Calculated properties

DFT-PBEsol run on BiNbO4 in Cmc21 finished: calculated band gap Eg = 2.31 eV; vs measured: BiNbO4 (Pnna): optical gap = 3.08 eV (at an unstated temperature, by diffuse reflectance, on a polycrystal)
DFT (LDA) run on LiTiRhSn in F-43m (remark: without LO-TO splitting) finished: highest Γ-point phonon frequency = 418 cm-1
evGW0@r2SCAN run on zinc-blende BeSe in F-43m finished: calculated band gap Eg = 3.86 eV; vs measured: band gap = 4.0 eV
DFT-PBEsol run on Hf2O in P-3m1, lattice parameters set to Ti2O values finished: mean density of states in a window of roughly ±0.2 eV centred on EF = 0.225 states/eV per atom, Fermi-surface average of vF = 6.289 10⁵ m/s
DFT-PBEsol run on Cs2Mg2S4Sr in C2/m, +1.6% (001) biaxial strain finished: wavenumber of the lowest-lying optical phonon at the Brillouin zone centre (negative if imaginary) = 37.12 cm-1
DFT-HSE06 run on AgCu2Nb in P4/mmm finished: calculated band gap Eg = 0.00 eV
PBEsol+DMFT run on BiCrO3 in R3c finished: largest long-lived d-shell local moment in the paramagnetic state = 2.900 μ_B, maximum short-time (τ = 0) d-shell moment = 3.040 μ_B
WC run on stishovite (O2Si) in P42/mnm finished: calculated minimum direct band gap = 5.333 eV; vs measured: optical gap = 8.75 eV (single crystal, 290 K, optical absorption threshold)